{"formula": "Mg2SnSiN4", "sg": "Pc", "xc": "MACE-MPA-0 (machine-learned potential)", "VRH shear modulus G [GPa]": 70.63, "Young's modulus E in the Hill approximation [GPa]": 181.1, "Poisson's ratio (Voigt–Reuss–Hill average)": 0.282, "polycrystalline longitudinal sound velocity [km s⁻¹]": 7.506, "transverse acoustic velocity v_T in polycrystalline form [km s⁻¹]": 4.134, "elastic-constant Debye temperature T_D [K]": 589.0}
{"formula": "BaPdS2", "sg": "Imma", "xc": "PBEsol", "E_f [eV atom⁻¹]": -1.08}
{"formula": "IrCu2Al3", "sg": "Fmm2", "xc": "WC", "density of states N(E) averaged over approximately E_F ± 0.2 eV [states/eV per atom]": 0.331}
{"formula": "WSnS2Te2", "sg": "Imm2", "xc": "PBE", "density of states N(E) averaged over approximately E_F ± 0.4 eV [states/eV per atom]": 0.439}
{"formula": "cubic perovskite SrNbO3", "sg": "Pm-3m", "xc": "r2SCAN", "density of states N(E) averaged over approximately E_F ± 0.2 eV [states/eV per atom]": 0.241}
{"formula": "TlGaTe2 (thallium gallium ditelluride)", "case": "2D sheet", "xc": "revPBE", "remark": "doubtful", "electron affinity [eV]": 3.85}
{"formula": "Al2SeS", "sg": "Pmn2_1", "case": "-1% strain applied along the [001] axis", "xc": "PBE", "remark": "without LO-TO splitting", "highest optical phonon frequency at Γ [cm-1]": 460}
{"formula": "MoSeTe", "sg": "P6_3mc", "xc": "LDA", "minimum optical phonon frequency ω_min at the Γ point (imaginary modes negative) [cm-1]": 27.04}
{"formula": "glaserite-type K3NaCr2O8", "case": "+3% strain applied along the [0001] axis", "xc": "PBEsol", "volume [Å³/atom]": 16.0, "experiment": "unstrained K3NaCr2O8 (P-3m1): volume 15.96 Å³/atom (diffraction)"}
{"formula": "Ga2Al2GeO8", "sg": "C2/m", "xc": "PBEsol", "hole eff. mass (directional harmonic avg.) [mₑ]": 2.806}
{"formula": "GaAlPBi", "sg": "Pmm2", "xc": "PET-MAD-S 1.6 (machine-learned potential)", "remark": "without LO-TO splitting", "highest optical phonon frequency at Γ [cm-1]": 381}
{"formula": "SrCr2Ta2O9", "sg": "Aea2", "xc": "PBE+U", "volume [Å³/atom]": 13.4}
{"formula": "NaLiY2S4", "sg": "Cm", "xc": "r2SCAN", "hole eff. mass (directional harmonic avg.) [mₑ]": 0.603}
{"formula": "FeSe", "sg": "P63/mmc", "case": "spins ferromagnetic", "xc": "LDA", "density of states N(E) averaged over approximately E_F ± 0.4 eV [states/eV per atom]": 1.121, "spin polarization around the Fermi energy [%]": -26.57, "largest local spin magnetic moment μ_spin [μ_B]": 1.485}
{"formula": "Ti2SnGeO8", "sg": "Cmm2", "xc": "PBEsol", "E_f [eV atom⁻¹]": -2.42}
{"formula": "MgBrI", "sg": "P3m1", "case": "-1.6% uniaxial strain along [11-20]", "xc": "PBE+D3(BJ)", "lattice parameter a [Å]": 3.979, "length of lattice vector c [Å]": 6.551, "mass density [g/cc]": 4.317, "average nearest-neighbor distance [Å]": 2.755, "shortest bond length from I to its first coordination sphere [Å]": 2.866, "d_max from I to its first coordination shell [Å]": 2.884}
{"formula": "SnGe6Pb", "sg": "P3m1", "case": "(0001) in-plane biaxial strain of +2.25%, no out-of-plane cell relaxation", "xc": "LDA", "calculated E_g [eV]": 0.00}
{"formula": "LiNiGe3O8", "sg": "Pc", "xc": "r2SCAN", "calculated band gap on the k-point mesh, which may exceed the true gap (0 if below 0.1 eV) [eV]": 1.51}
{"formula": "CsKCa2P2", "sg": "Pmmm", "xc": "PBEsol", "density of states N(E) averaged over approximately E_F ± 0.2 eV [states/eV per atom]": 0.313}
{"formula": "PtSi (platinum monosilicide)", "sg": "P6_3mc", "xc": "r²SCAN+rVV10", "E_f [eV atom⁻¹]": -0.38, "experiment": "PtSi (Pnma): formation enthalpy -120 kJ/mol (298.15 K)"}
{"formula": "NaTa3O8", "sg": "Pmmn", "case": "+2.4% strain applied along the [010] axis", "xc": "PBE", "calculated E_g [eV]": 3.20}
{"formula": "Sn4PbGe3", "sg": "Pm", "case": "+0.75% shear deformation between [010] and [001]", "xc": "PBEsol", "density of states N(E) averaged over approximately E_F ± 0.2 eV [states/eV per atom]": 0.111, "strain energy per atom [meV atom⁻¹]": 0.090, "shear stress σ_s [GPa]": 0.124}
{"formula": "BiTiO3", "sg": "R3m", "xc": "r²SCAN+rVV10", "volume [Å³/atom]": 12.5}
{"formula": "SnSi3O8", "sg": "P-4", "xc": "PBE0", "calculated E_g [eV]": 6.39}
{"formula": "Ru2Rh3Co3", "sg": "P3m1", "xc": "r2SCAN", "density of states N(E) averaged over approximately E_F ± 0.2 eV [states/eV per atom]": 1.020, "spin polarization around the Fermi energy [%]": -31.17, "largest local spin magnetic moment μ_spin [μ_B]": 2.091}
{"formula": "Al2NP", "sg": "P-6m2", "xc": "rev-vdW-DF2", "lattice parameter a [Å]": 3.661, "length of lattice vector c [Å]": 5.749, "mass density [g/cc]": 2.462, "average nearest-neighbor distance [Å]": 2.114}
{"formula": "HfAg3C", "sg": "Pm-3m", "xc": "r2SCAN", "E_f [eV atom⁻¹]": 0.97}
{"formula": "Na6SbBi", "sg": "P-6m2", "case": "at the lattice parameters of Na6AsBi", "xc": "PBEsol", "VRH shear modulus G [GPa]": 14.48, "Young's modulus E in the Hill approximation [GPa]": 36.66, "C11 [GPa]": 53.44, "C12 [GPa]": 20.17, "C13 [GPa]": 7.45}
{"formula": "antifluorite disodium telluride", "xc": "PBE", "volume [Å³/atom]": 32.7, "experiment": "volume 32.42 Å³/atom (diffraction)"}
{"formula": "TiRuCN", "sg": "R3m", "xc": "PET-MAD-S 1.6 (machine-learned potential)", "minimum optical phonon frequency ω_min at the Γ point (imaginary modes negative) [cm-1]": 127.5}
{"formula": "AuCuHgI4", "sg": "P222", "xc": "PBEsol", "volume [Å³/atom]": 32.9}
{"formula": "MnCr2S4 (manganese thiochromite)", "sg": "C2/m", "case": "+1.2% strain applied along the [010] axis", "xc": "revTPSS", "net magnetization [μ_B/atom]": 0.14, "experiment": "unstrained MnCr2S4 (spinel, Fd-3m): saturation moment per atom 0.186 μB (low temperature, canted Mn sublattice)"}